First-principles data

At the PBEsol level, orthorhombic CsI2Br (Pnma, orthorhombic) shows an enthalpy of formation of -1.15 eV atom⁻¹.
According to r2SCAN, orthorhombic La5Ge2Sb (Fmmm, orthorhombic) has a cell length a of 11.86 Å, a b-axis length of 11.86 Å and a cell length c of 14.07 Å.
According to LDA, a Cu_Al^0 center in cubic Cu7Al (Fm-3m, cubic) (Cu-rich environment, 32 atoms per supercell) (remark: doubtful: it includes the strain energy of another functional's geometry) has a formation enthalpy of 0.19 eV.
According to mBEEF, the (010) surface of AgGaSTe (Cc) (12.7 Å film) has an electron affinity of 4.15 eV.
When bulk Ga0.5In0.5P (alloy, F-43m) is measured, the band gap is 1.9 eV (298 K, direct, random alloy (disordered Ga/In)). According to rev-vdW-DF2, a trigonal InGaP2(11-20) slab (P3m1, trigonal) (6.0 Å thin film) has a calculated VBM–CBM gap of 1.05 eV.
According to HSE06, a neutral Sb vacancy in Au3InSbBi (P21/m) (24-atom cell) has an electronic density of states near the Fermi level (within about 0.4 eV) of 0.362 states/eV per atom.
According to r2SCAN, rhombohedral CdZnSeTe (R3m, rhombohedral) has a cell length a of 4.307 Å and a cell length c of 21.48 Å.
According to MACE-MPA-0 (machine-learned potential), a Cl_S center in cubic TiCu3S4 (P-43m, cubic) (1/16 substitution) has a ΔE_sub of -0.67 eV.
According to PBEsol, an orthorhombic Ti3Ir2NiInAl2(010) slab (Amm2, orthorhombic) (12.5 Å thin film) has a surface energy σ of 2.80 J m-2.
At the SOGGA level, a K_La center (next to 4 Cu, 10 Ge and 1 Pt) in monoclinic La2PtCuGe4 (C2, monoclinic) (1/8 substitution) shows an electronic density of states near the Fermi level (within about 0.4 eV) of 0.369 states/eV per atom.
According to HSE06, cubic LaYPdCu (F-43m, cubic) has a calculated VBM–CBM gap of 0.00 eV.
According to r²SCAN+D3(BJ)-ATM, trigonal YAgS2 (P3m1, trigonal) has a calculated lowest direct band-gap energy E_dir of 2.736 eV.
At the r2SCAN level, an Al_Si center in tetragonal Pu3Si2 (P4/mbm, tetragonal) (1/12 substitution) (remark: doubtful: it includes the strain energy of another functional's geometry) shows a ΔE_sub of 1.18 eV.
According to HSE12s, an In_Cr^0 center in orthorhombic CrIn2Se4 (Imma, orthorhombic) (periodic cell with 28 atoms) has a net spin magnetisation per cell of 11.99 μB and a largest single-site spin moment (m_max) of 3.692 μB.
At the PBEsol+DMFT level, a Co_Pt^0 center in tetragonal CoPtNi2Al4 (I4/mmm, tetragonal) (periodic cell with 32 atoms) shows a maximum dynamically screened moment of a d shell in the paramagnetic state of 0.492 μB and a largest unscreened (instantaneous) d-shell local moment of 1.387 μB.
According to r²SCAN+D3(BJ), a P_As center in triclinic As2Te3 (P-1, triclinic) (1/14 substitution) has a ΔE_sub of 0.42 eV.
At the SG4 level, a (001) thin film of Ca2PtAs2 (around 10 Å in thickness, indices relative to the ordered structure's axes) shows a WF of 4.12 eV.
At the r2SCAN level, a tetragonal RhIn4(001) slab (P4/mmm, tetragonal) (17.9 Å thin film) shows a surface energy σ of 0.61 J m-2.
As measured, Ti2Cd (I4/mmm) has a volume of 18.36 Å³/atom (diffraction). According to PET-MAD-S 1.6 (machine-learned potential), monoclinic Ti2Cd (C2/m, monoclinic) has an average volume per atom of 18.2 A^3/atom.
At the HSE06 level, a monoclinic Au4Ag3Sn2(100) slab (C2/m, monoclinic) (8.7 Å thin film) (remark: doubtful: the cells may differ in a second way, such as a distortion that only some of them made, so their differences needn't come from the stated change) shows an electronic density of states near the Fermi level (within about 0.2 eV) of 0.230 states/eV per atom.
According to PBEsol, a V_N^0 center (site 7 of 8) in trigonal InGa6AlN8 (P3m1, trigonal) (periodic cell with 48 atoms) (remark: doubtful) has a net spin magnetisation per cell of 0.325 μB and a largest single-site spin moment (m_max) of 0.014 μB.
According to BLYP, a B2 RhZn(110) slab (14.7 Å thin film) has a calculated VBM–CBM gap of 0.00 eV.
According to PET-OMAD-S (machine-learned potential), monoclinic In3GaAl8As12 (Cm, monoclinic) has a longitudinal acoustic velocity (polycrystalline average) of 4.909 km s⁻¹, an isotropic aggregate V_S of 2.707 km s⁻¹ and a θ_D from the mean sound velocity of 310.9 K.
At the HSE06 level, an orthorhombic Ti2Pd3(010) slab (Cmcm, orthorhombic) (9.4 Å thin film) (remark: doubtful: it includes the strain energy of another functional's geometry) shows a surface energy σ of 1.74 J m-2.